DFT results

| crystal | symmetry | system | functional | remark | result | measured |
|---|---|---|---|---|---|---|
| MoSbTi2 | P4/mmm | - | DFT-r2SCAN | - | volume 17 Å³/atom | - |
| Pb5Pt6Sn | R32 | - | rev-vdW-DF2 | - | volume 23 Å³/atom | - |
| Be4CdS2Se3 | Imm2 | - | DFT-PBEsol | - | formation energy -0.8 eV/atom | - |
| Mn8SeTe7 | P3m1 | - | PET-OMat-S (machine-learned potential) | not the ground state | formation energy -0.1 eV/atom | - |
| KCuC2 | P42/mmc | - | DFT-HSE06 | without LO-TO splitting | highest zone-center phonon frequency 2050 cm-1 | highest zone-centre phonon = 1959 cm⁻¹ (powder, Raman) |
| AlBaSr2 | P4mm | same cell size and shape as Sr2CaAl | DFT-PBEsol | - | computed band gap 0.0 eV | - |
| CrTa3 | Immm | - | DFT-HSE06 | - | formation energy 0.2 eV/atom | - |
| BiFeLa3 | R3m | (0001) in-plane biaxial strain of -1% | DFT-r2SCAN | - | density of states within about 0.2 eV of the Fermi level 0.799 states/eV per atom; energy relative to the unstrained cell 2.165 meV/atom; mean in-plane stress, positive in tension -1.169 GPa | - |
| CNbSiW | Pmm2 | same cell size and shape as WMoCSi | DFT-PBEsol | - | computed band gap 0.0 eV | - |
| Ba2Se6TiZr | Fm-3m | - | DFT-r2SCAN | - | formation energy -1.8 eV/atom | - |
| Mg2ScSn | P4/mmm | 6 GPa | DFT-PBEsol | - | volume 20 Å³/atom | - |
| BBeSi | F-43m | - | DFT-PBEsol | - | density of states within about 0.2 eV of the Fermi level 0.361 states/eV per atom; mean Fermi velocity 9.687 10⁵ m/s; Drude plasma energy (mean over directions) 10.05 eV; resistivity times mean free path, ρλ (mean over directions) 5.188 10⁻¹⁶ Ω m² | - |
| BeCd2S4Zn | R3m | uniaxially strained by -1.2% along [11-20] | DFT-r2SCAN | - | lattice constant c 39.02 Å; density 4.238 g/cm³; mean distance to the nearest neighbour 2.320 Å; shortest distance from Be to its first shell of neighbours 2.063 Å; longest distance from Be to its first shell of neighbours 2.343 Å; mean transverse strain 0.384 % | - |
| RuIr2 | P-3m1 | - | DFT-HSE06 | doubtful: it includes the strain energy of another functional's geometry | formation energy 0.0 eV/atom | - |
| AlMn | P4/mmm | 10 GPa | DFT-r2SCAN | doubtful | volume 13 Å³/atom | - |
| TaRhAu2 | P4/mmm | - | TM | - | computed band gap 0.0 eV | - |